DFT results

Q: What does LDA give for CrC6O6 [Pnma]?
A: The lattice parameter along the a axis is 11.081 Å, the lattice parameter b is 10.586 Å and the c is 5.997 Å.
In experiments on it, a = 11.769, b = 11.092, c = 6.332 Å (diffraction, on the paper's own axes).

Q: What does RPBE give for NaMnF3 [Pnma]?
A: The lattice parameter along the a axis is 5.920 Å, the lattice parameter b is 8.286 Å and the c is 5.720 Å.
Experiment gives it a = 5.747, b = 8.004, c = 5.548 Å (diffraction, on the paper's own axes).

Task: estimate the PBE0 result for IrSn2 [No. 225].
Answer: lattice parameter along the a axis 6.341 Å
Experimentally, it has a = 6.34 Å (cF12).

Q: What does r2SCAN give for face-centered cubic metallic lead?
A: The lattice parameter along the a axis is 4.997 Å.
Experiment gives it a = 4.95 Å (cF4, 298 K).

Q: What does revPBE give for NaCl-type barium sulphide?
A: The lattice parameter along the a axis is 6.490 Å.
Experiment gives it a = 6.39 Å (rock salt).

Task: estimate the PBE result for orthorhombic lithium copper vanadate.
Answer: lattice parameter along the a axis 5.662 Å, lattice parameter b 5.762 Å and c 9.212 Å
Experimentally, it has a = 5.652, b = 5.81, c = 8.75 Å (diffraction, on the paper's own axes).

Q: What does optB88-vdW give for Ni3S4 [Fd-3m]?
A: The lattice parameter along the a axis is 9.474 Å.
When it is measured, a = 9.48 Å.

Q: What does RPBE give for lutetium nickel borocarbide [No. 139]?
A: The lattice parameter along the a axis is 3.498 Å and the c is 10.639 Å.
Experiment gives it a = 3.462 Å (298 K).

Task: estimate the optB86b-vdW result for half-Heusler yttrium platinum antimonide.
Answer: lattice parameter along the a axis 6.575 Å
Experiment gives it a = 6.532 Å (powder).

Task: estimate the r2SCAN result for mercury(I) fluoride [No. 139].
Answer: lattice parameter along the a axis 3.673 Å and c 10.969 Å
When it is measured, a = 3.67, c = 10.9 Å (D3_1 type).

Task: estimate the r2SCAN+D4 result for magnesium chromite [No. 63].
Answer: lattice parameter along the a axis 2.835 Å, lattice parameter b 9.464 Å and c 9.649 Å
Experimentally, it has a = 2.851, b = 9.489, c = 9.679 Å (powder, X-ray diffraction, on the paper's own axes).

Task: estimate the B3LYP result for ZrIrSn [No. 190].
Answer: lattice parameter along the a axis 7.403 Å and c 7.486 Å
Measurements on it find a = 7.321, c = 7.322 Å (single crystal, single-crystal X-ray diffraction).

Task: estimate the rev-vdW-DF2 result for wurtzite ZnO [P63mc].
Answer: lattice parameter along the a axis 3.255 Å and c 5.263 Å
As measured, ZnO (P63mc) has a = 3.249, c = 5.207 Å (wurtzite, 300 K).

Task: estimate the BLYP result for C15 HoIr2.
Answer: lattice parameter along the a axis 7.672 Å
Experiment gives HoIr2 (Fd-3m) a = 7.49 Å (C15 Cu2Mg type).

Task: estimate the PBE+D3 result for K3Cr2P3S12 [P21/c] (remark: it relaxed far from the starting structure).
Answer: lattice parameter along the a axis 9.606 Å, lattice parameter b 11.859 Å, c 19.077 Å and unit-cell angle β 113.09 °

Q: What does revPBE give for Pd2ZrSn [No. 225]?
A: The lattice parameter along the a axis is 6.673 Å.
Experiment gives it a = 6.561 Å (cubic MnCu2Al-type full Heusler, 300 K, powder XRD).